Calculated properties

Within vdW-DF2, CuYO$_{2}$ (No. 166) (cell parameters taken from ScCuO$_{2}$) is found to have a computed smallest direct gap of 2.776 eV.
Within DFT (PBE), zinc-blende AlP (F-43m) (-4.5% biaxial strain in the (001) plane) is found to have a computed smallest direct gap of 3.032 eV. Experimentally, unstrained AlP (F-43m) has a smallest direct gap of 3.6 eV (298 K, at zone centre).
Within HSE06 hybrid DFT, InSc$_{2}$N$_{3}$ (No. 139) is found to have a computed smallest direct gap of 1.630 eV.
PtHfSi (No. 216) was studied in RPBE, where its computed smallest direct gap equals 2.137 eV.
InYN$_{2}$ (No. 156) was studied in HSE06@PBE, where its computed smallest direct gap equals 1.653 eV.
Within r2SCAN meta-GGA, rock salt lithium iodide (under 1 GPa pressure) is found to have a computed smallest direct gap of 5.417 eV. In experiments on LiI (NaCl structure, Fm-3m) at ambient pressure, the band gap is 6.1 eV.
Within GW (G0W0@PBE), KF (Fm-3m) is found to have a computed smallest direct gap of 9.847 eV. Experimentally, it has a band gap of 10.8 eV.
Within DFT (PBEsol), rock salt strontium monotelluride (No. 225) (under 1 GPa pressure) is found to have a computed smallest direct gap of 2.261 eV. When SrTe (Fm-3m) at ambient pressure is measured, the smallest direct gap is 3.6 eV (optical spectroscopy).
Within revPBE, fluorite-type strontium difluoride is found to have a computed smallest direct gap of 7.451 eV.
Within DFT-LDA, cubic perovskite barium lithium fluoride (under 8 GPa pressure) is found to have a computed smallest direct gap of 6.696 eV. In the lab, LiBaF3 (Pm-3m) at ambient pressure shows a band gap of 9.8 eV.
InGa$_{2}$N$_{3}$ (No. 119) was studied in HSE06@PBE, where its computed smallest direct gap equals 1.782 eV.
Zr$_{2}$N$_{2}$S (No. 164) (ε$_{biax}$ = +3% in the (0001) plane) was studied in DFT (PBE), where its computed smallest direct gap equals 1.463 eV.
tetragonal zirconium(IV) oxide (under 2.5 GPa pressure) was studied in HSEsol, where its computed smallest direct gap equals 5.792 eV. Measurements on ZrO2 (tetragonal, P42/nmc) find a smallest direct gap of 5.87 eV (film, nanostructure, 5 nm layers in Al2O3 nanolaminate, Al2O3 absorption subtracted, optical transmission and reflection).
Within PBE0@PBE, AlGa$_{2}$P$_{3}$ (No. 44) is found to have a computed smallest direct gap of 3.335 eV.
zinc-blende CdS (F-43m) (+3.6% uniaxial strain along [111], other dimensions held) was studied in HSE06@PBE, where its computed smallest direct gap equals 1.873 eV. In experiments on unstrained CdS (sphalerite, F-43m), the band gap is 2.4 eV.
Within GW (G0W0@PBE), InScN$_{2}$ (No. 156) is found to have a computed smallest direct gap of 2.191 eV.
Within GW (G0W0@PBE), AlGaInN$_{3}$ (No. 156) (ε$_{biax}$ = -2.4% in the (0001) plane) is found to have a computed smallest direct gap of 1.595 eV.
Within HSE06 hybrid DFT, zinc blende gallium monoarsenide (ε$_{biax}$ = -2% in the (001) plane) is found to have a computed smallest direct gap of 1.507 eV. Experimentally, unstrained GaAs (F-43m) has a band gap of 1.4 eV (300 K).
Within DFT (PBEsol), anatase HfO2 (I41/amd) is found to have a computed smallest direct gap of 4.645 eV. Experiment gives HfO2 (phase not stated) a smallest direct gap of 5.9 eV.
Within HSE06 hybrid DFT, PtTiSi (No. 216) is found to have a computed smallest direct gap of 2.711 eV.
Within DFT (PBE), cubic indium monophosphide (No. 216) is found to have a computed smallest direct gap of 0.662 eV. In experiments on it, the band gap is 1.34 eV (298 K).
CdMgSe$_{2}$ (No. 166) (cell parameters taken from MgZnSe$_{2}$) was studied in PBE0@PBE, where its computed smallest direct gap equals 2.439 eV.
Within r2SCAN meta-GGA, ZnBeS$_{2}$ (No. 115) (ε_[100] = -3.6%, uniaxial) is found to have a computed smallest direct gap of 3.436 eV.
Within HSE06 hybrid DFT, rock-salt SrS (Fm-3m) (at 6 GPa) is found to have a computed smallest direct gap of 3.703 eV. In experiments on SrS (NaCl structure, Fm-3m) at ambient pressure, the smallest direct gap is 4.83 eV (2 K, at X).
Within GW (G0W0@PBE), rock salt magnesium monosulfide is found to have a computed smallest direct gap of 5.282 eV.
Within DFT (PBE), SnPbTe$_{2}$ (No. 166) is found to have a computed smallest direct gap of 0.441 eV.
fluorite cadmium difluoride was studied in r²SCAN0, where its computed smallest direct gap equals 6.976 eV. In experiments on CdF2 (Fm-3m), the smallest direct gap is 8.7 eV.
B1 barium monoselenide (ε$_{biax}$ = +1% in the (001) plane) was studied in r²SCAN+D4, where its computed smallest direct gap equals 2.583 eV. Measurements on unstrained BaSe (NaCl structure, Fm-3m) find a smallest direct gap of 3.66 eV (2 K, at X).
RbBiS2 (R-3m) was studied in GW (G0W0@PBEsol), where its computed smallest direct gap equals 2.484 eV.
antifluorite Rb2Te (Fm-3m) was studied in PBEsol0, where its computed smallest direct gap equals 3.425 eV.
lithium zirconium nitride (No. 164) (+2% [11-20] uniaxial strain, lateral dimensions fixed) was studied in DFT-LDA, where its computed smallest direct gap equals 2.371 eV.
ferroelectric LiNbO3 (R3c) was studied in LAK, where its computed smallest direct gap equals 4.050 eV. As measured, it has a smallest direct gap of 4.3 eV (single crystal, 298 K, direct transition).